Compound & Symmetry & System & Functional & Remark & Result & expt. \\
\hline
CoNi$_2$Al$_4$ & R$\bar{3}$m, rhombohedral & (0001) face, 6.5 Å thick film & r2SCAN meta-GGA & - & average DOS within approximately ±0.2 eV of the Fermi level 0.281 states/eV per atom & - \\
InGa3P4 & Pm-3m & - & GGA-PBEsol & - & average DOS within approximately ±0.4 eV of the Fermi level 0.455 states/eV per atom & - \\
Ni$_3$Ge$_2$ & P2/c, monoclinic & - & r2SCAN meta-GGA & - & average DOS within approximately ±0.4 eV of the Fermi level 0.479 states/eV per atom & - \\
SrSnO3 & R-3c & Pb substituting for Sn, 1 in 8 & HSE12s & - & calculated max. energy gap near E$_F$ 3.326 eV; calculated gap between the highest occupied and lowest unoccupied levels 3.326 eV & undoped SrSnO3 (Pnma): band gap = 4.1 eV \\
Ca$_2$AlNbO$_6$ & P2$_1$/c, monoclinic & - & GGA-PBEsol & - & V/N 11.0 Å^3/atom & - \\
In$_5$GaP$_3$As$_3$ & Pm, monoclinic & Al$_\text{In}$ (site 2 of 5), sublattice concentration 1/10 & BLYP & doubtful: it includes the strain energy of another functional's geometry & ΔE$_{sub}$ -0.98 eV & - \\
hexagonal Gd2O2S & P-3m1 & - & MACE-MPA-0 (machine-learned potential) & - & formation enthalpy -3.26 eV per atom & formation enthalpy = -1744 kJ/mol (powder, average of compiled experimental values) \\
TlHfSe2Cl & P21/m & (001) surface, 8.5 Å film & N12 & - & calculated direct band gap 1.217 eV & - \\
Nb$_8$Ir & Fmmm, orthorhombic & (0 1 0) face, 9.7 Å thick film & vdW-DF3-opt1 & - & work function φ 4.16 eV & - \\
BaSi$_4$O$_9$ & P$\bar{6}$c2, hexagonal & Mn$_\text{Si}$ (6-fold site), sublattice concentration 1/8 & GW (G0W0@HSE06) & - & calculated max. energy gap near E$_F$ 5.880 eV; calculated gap between the highest occupied and lowest unoccupied levels 5.880 eV & - \\
Ni$_5$GeAs$_2$ & - & thin (001)-oriented layer, thickness ≈ 11 Å, indices referred to the ordered cell & r2SCAN meta-GGA & - & work function φ 5.05 eV & - \\
ZrAu$_2$Ga & Fm$\bar{3}$m, cubic & (1 1 0) face, 9.3 Å thick film & PBEsol+SOC & - & E$_{surf}$ 1.23 J m⁻² & - \\
β-PtO2 & Pnnm & (110) surface, 9.5 Å film & GGA-PBEsol & - & work function φ 6.78 eV & - \\
CaCu2Si & R-3m & (10-10) surface, 4.7 Å film & HSE06 hybrid DFT & doubtful: it includes the strain energy of another functional's geometry & E$_{surf}$ 1.10 J m⁻² & - \\
LaCrP$_2$O$_8$ & P$\bar{3}$, trigonal & - & HSE06 hybrid DFT & - & calculated max. energy gap near E$_F$ 5.328 eV; calculated gap between the highest occupied and lowest unoccupied levels 5.328 eV; maximum site-projected spin moment 2.586 Bohr magnetons & - \\
PdAuIn$_4$ & P4/mmm, tetragonal & (1 0 1) face, 3.7 Å thick film & r2SCAN+D3(BJ)-ATM & - & E$_{surf}$ 0.81 J m⁻² & - \\
Nb5In & P4/mmm & (110) surface, 7.2 Å film & GGA-PBEsol & - & calculated bandgap energy 0.00 eV & - \\
Tl$_2$ZrBr$_6$ & - & thin (001)-oriented layer, roughly 12 angstroms thick, using the ordered phase's crystallographic axes, outermost bromine atoms replaced by iodine & GW (G0W0@PBE) & - & calculated bandgap energy 4.40 eV & - \\
ZrTaC$_2$ & Pmmn, orthorhombic & (0 1 0) face, 9.1 Å thick film & BLYP & doubtful: it includes the strain energy of another functional's geometry & E$_{surf}$ 0.98 J m⁻² & - \\
Ta$_4$MoWCo$_{10}$ & Fmmm, orthorhombic & - & GGA-PBEsol & - & V/N 12.4 Å^3/atom & - \\
In3GaSe3S & - & neutral Se vacancy (site 3 of 3) in a sheet, 32-atom cell & HISS & doubtful & IP 6.16 eV & - \\
Y$_3$ZrIr$_8$ & Cm, monoclinic & neutral V$_\text{Y}$ (next to 12 Ir, 1 Y and 3 Zr), 36-atom supercell, elemental reference states & MS-PBEl & doubtful: it includes the strain energy of another functional's geometry & E$_f$ 3.67 eV & - \\
SnSi$_6$C$_2$Ge$_5$ & P1, triclinic & P$_\text{Ge}$ (site 1 of 5), sublattice concentration 1/10 & HSE06 hybrid DFT & - & average DOS within approximately ±0.4 eV of the Fermi level 0.109 states/eV per atom & - \\
Zr$_3$CoNi$_2$Al$_3$ & P$\bar{6}$2m, hexagonal & - & GGA-PBEsol & without LO-TO splitting & ω$_{max}$(Γ) 337 1/cm & - \\